DFT results

Compound & Symmetry & Case & Functional & Remark & Result & expt. \\
\hline
NaCdAsO4 & I-4 & - & SevenNet-0 (machine-learned potential) & - & atomic volume 17.3 Å³/atom & NaCdAsO4 (Pnma): volume = 13.66 Å³/atom (293 K, diffraction) \\
Ga3Al2N3P2 & Cm & - & r²SCAN & - & harmonic average of the effective mass of holes over crystal directions 0.414 m₀ & - \\
NaCuC$_2$ & P4/mmm & - & r²SCAN & - & lowest photon energy hν with α ≥ 10 μm⁻¹ 2.028 eV; optical reflectivity at a wavelength of 589 nm 23.00 %; n(589 nm) 2.709; imaginary part of the refractive index at 589 nm 0.562; n(193 nm) 1.451; imaginary part of the refractive index at 193 nm 0.544 & - \\
CaCo$_2$As$_2$ & I4/mmm & on the lattice of YCo2As2 & HSE03 & - & magnetization M 0.36 μB/atom & - \\
C$_9$H$_9$NO$_2$ & P$\bar{1}$ & -1.2% biaxial strain in the (001) plane & HSE06+D3 & - & a-axis lattice constant 7.208 angstrom; b 8.025 angstrom; c lattice constant 8.289 angstrom; D$_{calc}$ 1.451 g/cc; mean NN distance 1.132 angstrom; shortest N–neighbor distance in the first coordination shell 1.011 angstrom & - \\
H$_4$PbNCl$_3$ & R3 & - & r²SCAN & - & atomic volume 19.5 Å³/atom & - \\
TiCr$_2$S$_6$ & C2/m & +1.5% uniaxial strain along [010], other dimensions held & rVV10 & - & mean NN distance 2.376 angstrom; shortest S–neighbor distance in the first coordination shell 2.359 angstrom; maximum distance from S to its first-shell neighbors 2.437 angstrom & - \\
PbGe$_4$S$_3$Te$_2$ & I4mm & - & rSCAN & doubtful: the gap is so narrow that the bands may be crossed or inverted & calculated smallest direct gap 0.229 eV & - \\
Al3Ga3S6TeSe2 & Cm & +3% biaxial strain in the (001) plane, other dimensions held & r²SCAN & - & calculated band gap 0.98 eV & - \\
CrSn$_{12}$ & Im$\bar{3}$ & - & AM05 & - & average DOS within approximately ±0.4 eV of the Fermi level 0.555 states/eV per atom; spin polarisation near the Fermi level 2.96 %; largest single-site spin moment (m$_{max}$) 3.383 Bohr magnetons & - \\
In$_4$SnTe$_4$ & Pa$\bar{3}$ & - & PBEsol & - & second-order elastic constant C$_{44}$ 14.81 GPa; Voigt-Reuss-Hill Poisson ratio ν$_{VRH}$ 0.380 & - \\
CsMg$_3$CdAs$_3$ & Pmm2 & - & MACE-MPA-0 (machine-learned potential) & - & enthalpy of formation -0.56 eV atom⁻¹ & - \\
2H-SiC & P63mc & started as wurtzite & DD-RSH-CAM & - & calculated band gap 3.41 eV & band gap = 3.3 eV (2H, indirect) \\
ordered SbGaS$_{0.5}$Se$_{2.5}$ & Cm & -0.75% uniaxial strain along [001] & rev-vdW-DF2 & - & calculated band gap 0.00 eV & - \\
purple plague (AuAl$_2$) & Fm$\bar{3}$m & -2% biaxial strain in the (111) plane & EAM (force field) & - & atomic volume 20.2 Å³/atom & unstrained AuAl2 (Fm-3m): volume = 18.00 Å³/atom (diffraction) \\
LuPd$_3$Au & P1 & P1 order with 39% unlike pairs & r²SCAN & - & atomic volume 17.0 Å³/atom & - \\